Computed values

Calculations on ordered Hf0.75Zr0.25Se2 (space group P-42m) with DFT-HSE06 yield a calculated direct band gap of 1.164 eV. With DFT-PBE, we obtain for Ge2N2O (space group Cmc21) (+2.4% biaxial strain in the (100) plane, other dimensions held) (remark: doubtful) an elastic strain energy of 9.833 meV per atom. Calculations on GdMn8Fe4 (space group I4/mmm) with PBE+U yield a unit-cell edge length a of 8.380 Å and a unit cell dimension c of 4.692 Å. Calculations on Pt4PbBi2Sb (space group Pmm2) (+3% biaxial strain in the (001) plane) with DFT-PBE yield a V/N of 23.5 Å^3/atom. Calculations on TaWMo (space group Fmm2) (+3% biaxial strain in the (001) plane, other dimensions held) with MACE-MPA-0 (machine-learned potential) yield an elastic strain energy of 56.85 meV per atom and a mean in-plane stress σ∥ (positive = tensile) of 16.28 GPa. Calculations on dipotassium hexachlorotungstate (space group Fm-3m) with DFT-PBEsol yield an electronic DOS in a window of about ±0.2 eV centered on the Fermi energy of 1.041 states/eV per atom. Calculations on Ru5NiGe3Si3 (space group Imm2) (+2.4% uniaxial strain along [010]) with rSCAN yield an electronic DOS in a window of about ±0.4 eV centered on the Fermi energy of 0.396 states/eV per atom. Calculations on beta-PdCu with DFT-r2SCAN (remark: doubtful: it includes the strain energy of another functional's geometry) yield a formation energy per atom of -0.12 eV per atom. As measured, PdCu (Pm-3m) has a formation enthalpy of -25.3 kJ/mol. Calculations on Li2CuW2O8 (space group P-1) (+3% uniaxial strain along [100], other dimensions held) with revPBE yield a net spin moment of 0.08 μ_B/atom. With DFT-PBEsol, we obtain for CdCuS2 (space group R3m) a formation energy per atom of -0.33 eV per atom. Calculations on an isolated sheet of gallium monotelluride (-0.75% biaxial strain in its plane) with DFT-PBE yield an ionization energy of 5.33 eV. Calculations on GaTiO3 (space group R-3) with PET-OMat-S (machine-learned potential) yield a V/N of 10.5 Å^3/atom. Calculations on an isolated sheet of stannous selenide with DFT (LDA) yield an ionization energy of 4.76 eV. With PET-OMAD-S (machine-learned potential), we obtain for Cd3Al (space group P4/mmm) (remark: without LO-TO splitting) a highest Γ-point phonon frequency of 210 1/cm. With DFT-PBE, we obtain for Au3In2Sn (space group C2/m) an electronic DOS in a window of about ±0.2 eV centered on the Fermi energy of 0.409 states/eV per atom. Calculations on InGaO3 (space group R32) (+1% biaxial strain in the (0001) plane) with WC yield a calculated direct band gap of 1.717 eV. When unstrained InGaO3 (β-Ga2O3 type, C2/m) is measured, the band gap is 3.3 eV (approximate). With DFT-PBEsol, we obtain for MgCdZn2O4 (space group P3m1) (P3m1 order with 30% unlike pairs) a formation energy per atom of -1.64 eV per atom. Calculations on Hf3Ti2N5 (space group Immm) with PET-OMat-S (machine-learned potential) (remark: without LO-TO splitting) yield a highest Γ-point phonon frequency of 551 1/cm. With PET-OMat-S (machine-learned potential), we obtain for CrFePt2Cd2 (space group R3m) (remark: not the ground state; without LO-TO splitting) a highest Γ-point phonon frequency of 190 1/cm. Calculations on Hf3ZrO8 (space group I-42m) with DFT-PBEsol yield an average electron effective mass of 0.81 m0. With PET-MAD-S 1.6 (machine-learned potential), we obtain for Zn2Cd2HgSe5 (space group P3m1) a V/N of 26.5 Å^3/atom. With non-SCC DFTB (tight binding), we obtain for silicon(IV) oxide (space group Fddd) (+1% biaxial strain in the (001) plane) an elastic strain energy of 1.101 meV per atom and a mean in-plane stress σ∥ (positive = tensile) of 1.349 GPa. With rev-vdW-DF2, we obtain for TaSTe (space group P-6m2) an electronic DOS in a window of about ±0.2 eV centered on the Fermi energy of 1.160 states/eV per atom. Calculations on 2H-tungsten(IV) selenide with rev-vdW-DF2 yield a unit-cell edge length a of 3.303 Å, a unit cell dimension c of 13.09 Å, a D_calc of 9.178 g/cm3, an average nearest-neighbour interatomic distance of 2.546 Å, a distance from tungsten to the closest atom in its first coordination shell of 2.546 Å and a d_max from W to its first coordination shell of 2.546 Å. Experimentally, it has a = 3.29, c = 12.95 Å (hexagonal) and a density of 9 g/cm³ (hexagonal). With MACE-MPA-0 (machine-learned potential), we obtain for ordered CdSe0.375Te0.625 (space group Pm) (Pm order with 54% unlike pairs) a relative energy vs. the Pm ordering with 46% heteroatomic pairs of 0.297 meV per atom. Calculations on Sn4SSeTe2 (space group P2/m) (on the lattice of Pb4SSeTe2) with PET-MAD-S 1.6 (machine-learned potential) yield a modulus of rigidity (Hill average) of 20.18 GPa and a Hill-averaged Young's modulus of 50.43 GPa. With rSCAN, we obtain for RuNiGe2 (space group P21/m) (+2.4% biaxial strain in the (001) plane, other dimensions held) an electronic DOS in a window of about ±0.2 eV centered on the Fermi energy of 0.362 states/eV per atom, an elastic strain energy of 18.75 meV per atom and a mean in-plane stress σ∥ (positive = tensile) of 8.358 GPa. Calculations on RhCuAl4 (space group P4/mmm) with DFT-PBEsol yield a V/N of 16.4 Å^3/atom. Calculations on Sr2TiMnO6 (space group Fm-3m) (+2.4% biaxial strain in the (001) plane, other dimensions held) with DFT (LDA) yield a net spin moment of 0.30 μ_B/atom. With GFN1-xTB (tight binding), we obtain for fluorite-type cobalt disilicide (-1% uniaxial strain along [111]) an elastic strain energy of 0.637 meV per atom and a σ (uniaxial, tension positive) of -1.590 GPa. Calculations on Pt3Cd3SnSb (space group Pm) (+2% biaxial strain in the (100) plane) with DFT-PBE yield a calculated VBM–CBM gap of 0.00 eV. Calculations on CaAl2ZrSe6 (space group I-42m) with SevenNet-0 (machine-learned potential) yield a wavenumber of the lowest-lying optical phonon at the Brillouin zone centre (negative if imaginary) of -124.5 1/cm.